Computed values

Crystal, Space group, System, experimental value, Method, Remark, Static dielectric constant
KLi2BN2, I4/mmm, +1.5% biaxial strain in the (110) plane, -, DFT-LDA, -, 12.4
rhombohedral ScCuO2, -, -, -, GGA-PBEsol, -, 13.5
cubic AlN, "Fm-3m, No. 225", -, "AlN (wurtzite, P63mc): static permittivity 9.14 (average)", GGA-PBE, -, 19.6
GaAl3N4, P-43m, -, -, GGA-PBE, -, 9.1
antifluorite K2Se, Fm-3m, +1.5% biaxial strain in the (001) plane, -, GGA-PBEsol, -, 6.3
cubic KBaSnNbO6, "F-43m, No. 216", -, -, GGA-PBEsol, -, 24.2
orthorhombic PbTiO3, "Amm2, No. 38", -, "PbTiO3 (perovskite, P4mm): static permittivity 200 (approximate value)", GGA-PBEsol, -, 201.5
tetragonal BeSO4, -, 2 GPa, -, GGA-PBE, -, 4.4
CdZnSc4O8, F-43m, -, -, GGA-PBEsol, -, 16.7
SnSiO4, Cmmm, +1.6% biaxial strain in the (100) plane, -, DFT-LDA, -, 14.8
hexagonal LiCaP, "P-62m, No. 189", "biaxial ε_∥ = -1%, (0001) plane", -, GGA-PBEsol, doubtful, 15.7
monoclinic ordered Ge0.75Si0.25O2, "C2, No. 5", "biaxial ε_∥ = +1.6%, (010) plane", -, GGA-PBE, -, 5.1
delafossite CuAlO2, "R-3m, No. 166", "(0001) plane strained biaxially by +2.4%, remaining dimensions unchanged", "unstrained CuAlO2 (R-3m): static permittivity 9.3 (single crystal, in the basal plane, infrared reflectance and fringe fit)", GGA-PBE, -, 9.8
orthorhombic CdZn2S3, "Imm2, No. 44", "biaxial ε_∥ = +0.5%, (100) plane", -, GGA-PBE, -, 9.9
monoclinic ordered MgSe0.25Te0.75, "Pm, No. 6", -, -, r²SCAN, -, 7.3
hexagonal LaCl3, P63/m, -1.6% biaxial strain in the (0001) plane, "unstrained LaCl3 (hexagonal, P63/m): static permittivity 9.56 (single crystal, along c, 82 K, IR reststrahlen reflection fit)", GGA-PBEsol, -, 9.1